Simulation summary

crystal; space group; case; measured; functional; remark; result
potassium tin sulfide (K2Sn2S5); C2/c; -; -; DFT (PBE); -; average volume per atom 27.9 Å3/atom
potassium palladium selenide (K2PdSe10); Pbam; geometry optimized at the r²SCAN+rVV10 level; -; hybrid DFT (HSE06); -; calculated smallest direct gap 1.61 eV
cubic perovskite TiBaO3; -; -; "Young's modulus = 120 GPa (cubic, ceramic, above Tc), C11 = 214 GPa (cubic), C12 = 140 GPa (cubic); TiBaO3 (P4mm): shear modulus = 38 GPa (ceramic, 298 K, about 99% dense, ultrasonic), Poisson's ratio = 0.3 (ceramic, approximate value)"; RPBE; -; "isotropic shear modulus 98.6 GPa; isotropic modulus of elasticity E 242 GPa; isotropic Poisson ratio ν 0.229; C11 255 GPa; C12 95.8 GPa; C13 95.8 GPa"
grossular garnet Al2Ca3Si3O12; -; -; formation enthalpy = -6636.5 kJ/mol (grossular, 298 K, derived from experimental results); r2SCAN+D4; -; formation energy -3.36 eV per atom
h-MnLuO3; P6_3cm; -; -; BLYP; -; formation energy -2.79 eV per atom
lead bismuth vanadium oxide (Pb3BiV3O12); Cc; -; -; MS2; -; formation energy -1.94 eV per atom
rock-salt CaSe; Fm-3m; -; -; hybrid DFT (HSE06); -; average volume per atom 26.3 Å3/atom
manganese oxide (Mn3O4); I4_1/amd; -; -; r2SCAN+U; -; "isotropic shear modulus 49.7 GPa; isotropic modulus of elasticity E 134 GPa; isotropic Poisson ratio ν 0.343; C11 270 GPa; C12 84.1 GPa; C13 106 GPa"
SrSn2Se4; Fdd2; -; volume = 28.99 Å³/atom (293 K, diffraction); DFT (PBE); -; average volume per atom 31.3 Å3/atom
rhombohedral Sb2Te3; R-3m; -; highest zone-centre phonon = 165 cm⁻¹ (rhombohedral, Raman spectroscopy); vdW-DF3-opt2; without LO-TO splitting; highest phonon wavenumber at q = 0 (without LO–TO splitting) 162 1/cm
Ni2YB2C; I4/mmm; -; -; BEEF-vdW; -; formation energy -0.50 eV per atom
Ho2Ba3P4S16; Pbcn; -; a = 19.088, b = 10.248, c = 12.565 Å (293 K, diffraction, on the paper's own axes); r2SCAN+D4; -; "lattice parameter a 19.125 Å; lattice constant b 10.257 Å; unit-cell parameter c 12.601 Å"
Rb2CuCl4; Cmce; -; -; PBE+D3; -; K0 16 GPa
Co2MnSn; Fm-3m; -; volume = 13.57 Å³/atom (diffraction); PET-OMat (a learned potential that was trained on PBE), at its own relaxed structure and not DFT's; -; average volume per atom 13.4 Å3/atom
potassium copper indium selenide (K2CuIn3Se6); C2/c; -; volume = 28.88 Å³/atom (293 K, diffraction); HSEsol; -; average volume per atom 28.8 Å3/atom
delafossite CuLaO2; -; -; -; DFT (r2SCAN); the highest of several in any direction; wavenumber of the LO mode at the zone centre 700 1/cm